Simulation summary

PBE0 gives Sn3S2Se4 (No. 156) a theoretical smallest direct gap of 2.330 eV. evGW@r2SCAN gives Cs2WO3 (No. 190) a theoretical smallest direct gap of 5.508 eV. evGW@r2SCAN predicts that K2NaAg3C6 (No. 12) has a theoretical smallest direct gap of 4.605 eV. HSE gives Mg2Ge2Sb3P (No. 5) a theoretical smallest direct gap of 1.168 eV and a hole mass (harmonic mean over directions) of 0.175 m_e. r2SCAN+D3(BJ) predicts that C7H5Br2NO2 (No. 2) (uniaxial strain ε = -1% along [001]) has a theoretical smallest direct gap of 2.954 eV. HSE predicts that vacancy-ordered double perovskite cesium tellurium bromide (No. 225) has a theoretical smallest direct gap of 3.028 eV, a shear modulus (Hill average) of 4.63 GPa, a Young's modulus (Hill average) of 11.54 GPa, an elastic constant C11 of 12.61 GPa, an elastic constant C12 of 5.09 GPa and an elastic constant C44 of 5.32 GPa. HSE12 gives C4H20Cl6Ir2O6 (No. 2) a theoretical smallest direct gap of 4.297 eV. WC predicts that ordered ZnS0.2Te0.8 (No. 44) has a theoretical smallest direct gap of 0.933 eV. r²SCAN gives SrAg2SeTe (No. 156) ((10-10) biaxial strain, ε = -1.5%) a theoretical smallest direct gap of 0.809 eV. HSE gives NaSr4Ta3O12 (No. 229) a theoretical smallest direct gap of 4.742 eV. HSE gives Zn3Hg2STe4 (No. 160) a theoretical smallest direct gap of 0.632 eV. r2SCAN+rVV10 gives ordered InAs0.2Sb0.8 (No. 160) ((0001) biaxial strain, ε = +1.5%) (remark: doubtful: the gap is so narrow that the bands may be crossed or inverted) a theoretical smallest direct gap of 0.058 eV. PBEsol+D3(BJ) gives ZnTe (F-43m) (+1.2% shear strain between [110] and [001]) a theoretical smallest direct gap of 1.368 eV. Measurements on unstrained ZnTe (F-43m) find a band gap of 2.2 eV (approximate). LDA (VWN) predicts that PbF4 (I-43m) has a theoretical smallest direct gap of 0.543 eV. HSE gives CaAgTeF (P4/nmm) (-1% uniaxial strain along [001]) a theoretical smallest direct gap of 2.184 eV, an energy relative to the unstrained cell of 0.386 meV/atom and a uniaxial stress, positive in tension of -0.502 GPa. HSEsol gives mercurous bromide (HgBr) (No. 139) a theoretical smallest direct gap of 3.505 eV. HSE gives In3VO7 (No. 160) ((0001) biaxial strain, ε = +2%) a theoretical smallest direct gap of 4.315 eV, an energy relative to the unstrained cell of 3.163 meV/atom and a mean in-plane stress, positive in tension of 1.958 GPa. DFT-LDA predicts that In2AsPO6 (R3m) has a theoretical smallest direct gap of 2.307 eV. optB88-vdW predicts that C4H4O2 (P-1) has a theoretical smallest direct gap of 3.917 eV. r²SCAN gives orthorhombic bismuth selenide ((001) biaxial strain, ε = +1.5%) a theoretical smallest direct gap of 1.203 eV. In experiments on unstrained Bi2Se3 (rhombohedral alpha, R-3m), the band gap is 0.35 eV. HSE12s gives Y6WO12 (No. 148) (uniaxial strain ε = +1% along [0001]) a theoretical smallest direct gap of 4.887 eV. HSEsol gives Ca2TiSnO6 (Fm-3m) a theoretical smallest direct gap of 4.839 eV. r²SCAN gives InGa4AlP6 (Pmm2) a theoretical smallest direct gap of 1.822 eV. r2SCAN+D3(BJ) predicts that Ca3La3As2PS3 (Cm) has a theoretical smallest direct gap of 1.323 eV. evGW0@r2SCAN predicts that SrCF (No. 12) ((001)-plane biaxial strain: -4.5%, cell clamped out of plane) has a theoretical smallest direct gap of 6.651 eV. HSE06+D3 gives C14H18Ag2Cl4N2 (No. 12) ((001) biaxial strain, ε = +1.5%) a theoretical smallest direct gap of 1.754 eV, an energy relative to the unstrained cell of 0.165 meV/atom and a mean in-plane stress, positive in tension of 0.336 GPa. revPBE0 gives In6TeSe2S3 (No. 156) (uniaxial strain ε = -2% along [11-20]) (remark: doubtful) a theoretical smallest direct gap of 1.261 eV. HSE gives bismuth telluride (Bi2Te3) (No. 11) a theoretical smallest direct gap of 1.378 eV and a median energy of the optical transitions of 2.597 eV. Measurements on Bi2Te3 (R-3m) find a smallest direct gap of 0.18 eV. HSE predicts that BaHfAs2O8 (P-3m1) (on the lattice of BaHfP2O8) has a theoretical smallest direct gap of 6.393 eV and a median energy of the optical transitions of 12.18 eV. WC predicts that Cu2HgSiS4 (I-42m) (at 8 GPa) has a theoretical smallest direct gap of 0.667 eV. HSE gives HfSnPt2Se8 (No. 10) ((001) biaxial strain, ε = +1.5%) a theoretical smallest direct gap of 1.176 eV. HSE06+D3 predicts that GeH3BCl5NSi (P21/m) (at 2 GPa) has a theoretical smallest direct gap of 6.359 eV.